Benchmark for BaMgTe2O7 (Ama2)

Volume. Calculations give 13.91 Å³/atom with r²SCAN+rVV10, 14.69 Å³/atom with PBE, 14.8 Å³/atom with PET-OMat-S (machine-learned potential), 14.33 Å³/atom with SevenNet-0+D3(BJ) (machine-learned potential), 13.65 Å³/atom with HSE06+D3, 14.12 Å³/atom with r²SCAN and 14.22 Å³/atom with HSE06. In the lab it is 14.04 Å³/atom (296 K, diffraction).